We ran HSE on Ni3Cu6Sn2Bi in P3m1 and found that its density of states within about 0.4 eV of the Fermi energy is 0.264 states/eV per atom.

We ran LDA on Zr₂SnTiTe₈ in C2/m, monoclinic and found that its density of states within about 0.4 eV of the Fermi energy is 0.476 states/eV per atom.

We ran r²SCAN on Mn₄FeRu₃Ni₄Al₄ in P-43m, cubic (cell parameters taken from Mn₄FeRu₃Ni₄Ga₄) and found that its density of states within about 0.4 eV of the Fermi energy is 0.526 states/eV per atom, its spin polarization around the Fermi energy is 69.67 % and its maximum site-projected spin moment is 3.398 μB.

We ran GGA-PBEsol on Ni2Mo3O8 in P63mc (-1% biaxial strain in the (0001) plane) (remark: doubtful: this method may have relaxed the cell to another structure than the given one) and found that its density of states within about 0.4 eV of the Fermi energy is 0.406 states/eV per atom, its spin polarization around the Fermi energy is -40.02 %, its maximum site-projected spin moment is 1.461 μB, its E_strain is 2.399 meV atom⁻¹ and its average in-plane stress (σxx + σyy)/2 (tensile > 0) is -3.535 GPa. In the lab, unstrained Ni2Mo3O8 (hexagonal, polar honeycomb M2Mo3O8 type, P63mc) shows an ordered moment of 1.47 μB (single crystal, for Ni, 2 K, single-crystal neutron diffraction).

We ran GGA-PBEsol on In₃GaAl₂PN₅ in Cm, monoclinic and found that its density of states within about 0.4 eV of the Fermi energy is 0.063 states/eV per atom.

When TaNb₂Co₈Al in R3m, rhombohedral (ferromagnetically ordered) is calculated with GGA-PBEsol, the density of states within about 0.4 eV of the Fermi energy is 1.332 states/eV per atom, the spin polarization around the Fermi energy is -0.63 % and the maximum site-projected spin moment is 0.020 μB.

We ran r²SCAN on Nb₃RhCo₄Ir₄ in P2/m, monoclinic (remark: doubtful: the cells may be in different spin or electronic states, so their differences needn't come from the stated change) and found that its density of states within about 0.4 eV of the Fermi energy is 0.642 states/eV per atom.

We ran HSE on Ta4ReWMnFe in Pmm2 and found that its density of states within about 0.4 eV of the Fermi energy is 0.456 states/eV per atom, its spin polarization around the Fermi energy is 1.98 % and its maximum site-projected spin moment is 2.923 μB.

When Ni₄Te₃SO₄ in I4mm, tetragonal (ferromagnetically ordered) is calculated with GGA-PBEsol, the density of states within about 0.4 eV of the Fermi energy is 0.652 states/eV per atom, the spin polarization around the Fermi energy is -12.23 % and the maximum site-projected spin moment is 0.878 μB.

We ran GGA-PBEsol on EuHg in Pm-3m, cubic (starting from the CsCl-type structure) and found that its density of states within about 0.4 eV of the Fermi energy is 3.042 states/eV per atom, its spin polarization around the Fermi energy is 80.99 % and its maximum site-projected spin moment is 6.841 μB.

We ran TM on V₅S₈ (pentavanadium octasulfide) in C2/m, monoclinic (under biaxial strain of +1.5% in the (100) plane) and found that its density of states within about 0.4 eV of the Fermi energy is 0.450 states/eV per atom, its spin polarization around the Fermi energy is 59.86 % and its maximum site-projected spin moment is 1.874 μB. Experimentally, unstrained V5S8 (C2/m) has an ordered moment of 1.5 μB (for V, neutron diffraction).

When In₄Al₂N₃As₃ in P3m1, trigonal is calculated with r²SCAN, the density of states within about 0.4 eV of the Fermi energy is 0.101 states/eV per atom.

We ran TPSS on ordered Zr₀.₇₅Ti₀.₂₅Sb₀.₅As₀.₅ in P-3m1, trigonal (P3m1 configuration, 5% heteroatomic pairs) (remark: doubtful: a label or description may not fit the structure that was computed) and found that its density of states within about 0.4 eV of the Fermi energy is 0.380 states/eV per atom.

When Pb₃Si₁₃ in R3m, rhombohedral (under 6 GPa) is calculated with v2-sregTM, the density of states within about 0.4 eV of the Fermi energy is 0.154 states/eV per atom.

We ran GGA-PBEsol on Co₄FePtNi₁₂ in P-1, triclinic (uniaxially strained by +2% along [100]) and found that its density of states within about 0.4 eV of the Fermi energy is 1.227 states/eV per atom, its spin polarization around the Fermi energy is -63.47 %, its maximum site-projected spin moment is 2.735 μB, its E_strain is 3.969 meV atom⁻¹ and its applied uniaxial stress (σ > 0 for tension) is 5.803 GPa.

We ran LDA on Ir6CdAl5 in Cmmm and found that its density of states within about 0.4 eV of the Fermi energy is 0.174 states/eV per atom.

We ran GGA-PBEsol on MoWSi4 in P4/nmm (+2% biaxial strain in the (001) plane, other dimensions held) and found that its density of states within about 0.4 eV of the Fermi energy is 0.120 states/eV per atom, its E_strain is 17.24 meV atom⁻¹ and its average in-plane stress (σxx + σyy)/2 (tensile > 0) is 10.05 GPa.

We ran BEEF-vdW on Ba₆NiAg in P-31c, trigonal and found that its density of states within about 0.4 eV of the Fermi energy is 1.041 states/eV per atom.

When ordered MoReS₃.₅Se₀.₅ in P3m1, trigonal (under 2 GPa) is calculated with optB88-vdW, the density of states within about 0.4 eV of the Fermi energy is 0.497 states/eV per atom.

When MnFe₈Pt₃ in P2/m, monoclinic is calculated with OFR2 (remark: not the ground state), the density of states within about 0.4 eV of the Fermi energy is 0.967 states/eV per atom, the spin polarization around the Fermi energy is -38.61 % and the maximum site-projected spin moment is 3.166 μB.

We ran r²SCAN on ScIn2S4 in Imma (+1.5% shear strain between [100] and [001]) and found that its density of states within about 0.4 eV of the Fermi energy is 0.400 states/eV per atom, its E_strain is 0.460 meV atom⁻¹ and its shearing stress is 0.419 GPa.

When ordered Hf₁.₅Ti₁.₅Ru₂Ir in P4/mmm, tetragonal is calculated with r2SCAN-L, the density of states within about 0.4 eV of the Fermi energy is 0.725 states/eV per atom.

We ran WC on CuS in P21/c (on the lattice of AuS) and found that its density of states within about 0.4 eV of the Fermi energy is 0.550 states/eV per atom.

We ran GGA-PBEsol on Co2Ni3Pt3Al4 in Pm (at 10 GPa) and found that its density of states within about 0.4 eV of the Fermi energy is 0.770 states/eV per atom, its spin polarization around the Fermi energy is -16.84 % and its maximum site-projected spin moment is 0.759 μB.

When ordered Ag₄Al₁.₅Ga₁.₅ in Pm, monoclinic (Pm configuration, 67% heteroatomic pairs) is calculated with r2SCAN+D4+SOC, the density of states within about 0.4 eV of the Fermi energy is 0.269 states/eV per atom.

We ran r2SCAN+D3(BJ) on TiSn₃S₂Se₄Te₂ in P3m1, trigonal (cell parameters taken from TiMo₃S₂Se₄Te₂) and found that its density of states within about 0.4 eV of the Fermi energy is 0.579 states/eV per atom.

When Au₂CuAlTe₄ in Aem2, orthorhombic (under 1 GPa) is calculated with LAK, the density of states within about 0.4 eV of the Fermi energy is 0.504 states/eV per atom.

We ran GGA-PBEsol on Cu₃As₂O₈ in P-1, triclinic (remark: not the ground state) and found that its density of states within about 0.4 eV of the Fermi energy is 0.267 states/eV per atom, its spin polarization around the Fermi energy is 12.56 % and its maximum site-projected spin moment is 0.540 μB.

When Hf₄NbMoSe₆Te₆ in P1, triclinic is calculated with rVV10, the density of states within about 0.4 eV of the Fermi energy is 0.419 states/eV per atom, the spin polarization around the Fermi energy is 0.67 % and the maximum site-projected spin moment is 0.575 μB.

We ran GAM on SrPr2Sc2O7 in I4/mmm and found that its density of states within about 0.4 eV of the Fermi energy is 0.993 states/eV per atom, its spin polarization around the Fermi energy is 100 % and its maximum site-projected spin moment is 1.991 μB.

When Ir₃Co in Imm2, orthorhombic (120° spiral spin structure) is calculated with GGA-PBEsol, the density of states within about 0.4 eV of the Fermi energy is 1.336 states/eV per atom, the maximum site-projected spin moment is 1.472 μB and the energy relative to the state initialized with parallel spins is 60.24 meV per Co atom.

When Al2B5N4P3 in Imm2 is calculated with r²SCAN, the density of states within about 0.4 eV of the Fermi energy is 0.161 states/eV per atom.